Computed values

[PBE+D3(BJ)] Bi2SeTe2 [Cm]: average Bi-site bond length (first coordination sphere) = 3.019 Å
[PBEsol] Li2PbHfSe4 [Pmm2]: V/N = 23 Å^3/atom
[PBE] AgLiMgTe2 [C2/m]: calculated band-gap energy = 0.0 eV
[WC] TiNbCuAl5 [P4/mmm], +2% biaxial strain in the (001) plane: DOS near EF (about ±0.2 eV) = 0.822 states/eV per atom
[r2SCAN] As2BaCuIr [I-4m2]: V/N = 22 Å^3/atom
[PBEsol] beta-Ga2O3 [C2/m] (remark: without LO-TO splitting): maximum zone-center phonon frequency (no LO-TO splitting) = 733 1/cm; vs experiment: highest zone-centre phonon 766.2 cm⁻¹ (beta (monoclinic), single crystal, Raman spectroscopy)
[PBEsol] Al2CoRu [P4/mmm], -1.6% equibiaxial strain in (001): DOS near EF (about ±0.2 eV) = 0.536 states/eV per atom, average band velocity magnitude at EF = 4.102 10⁵ m/s, elastic strain energy = 7.128 meV atom⁻¹, ⟨σ∥⟩ (tension positive) = -5.636 GPa
[PBE] ZrSnSe4, sheet, +1.2% uniaxial strain in its plane, at right angles to a shortest lattice vector: unit-cell parameter a = 3.776 Å, unit cell dimension b = 6.857 Å, average nearest-neighbor distance = 2.714 Å, vertical height h between the lowest and highest atoms = 3.192 Å, d_min(Sn–first shell) = 2.725 Å, distance from Sn to its farthest first-shell neighbor = 2.831 Å
[PBEsol] MoO9W2 [Cmmm], (001)-plane biaxial strain: -2.25%, cell clamped out of plane (remark: doubtful: the gap is so narrow that the bands may be inverted): effective mass of electrons = 0.22 m_e
[revPBE+SOC] InGaAlAs3 [Pmm2], on the lattice of InGaAlSb3: calculated band-gap energy = 0.0 eV
[PBEsol] In3Ga2Sb5 [R3m]: enthalpy of formation = -0.1 eV atom⁻¹
[PET-OMAD-S (machine-learned potential)] ordered Hf0.25Zr0.75 [P-6m2]: V/N = 22 Å^3/atom
[PBEsol] C2SiZr [R3m]: V/N = 13 Å^3/atom
[rev-vdW-DF2] PtS4Sn [P-3m1]: elastic tensor component C13 = 22.06 GPa, elastic tensor component C33 = 29.25 GPa, elastic tensor component C44 = 14.97 GPa, polycrystalline Poisson's ratio ν (Hill average) = 0.240
[LDA] AuPt3 [Pm-3m], same cell size and shape as Ni3Au: DOS near EF (about ±0.2 eV) = 0.825 states/eV per atom, average band velocity magnitude at EF = 5.078 10⁵ m/s
[r2SCAN] calcite-type BGaO3, -2.4% equibiaxial strain in (0001): effective mass of electrons = 0.62 m_e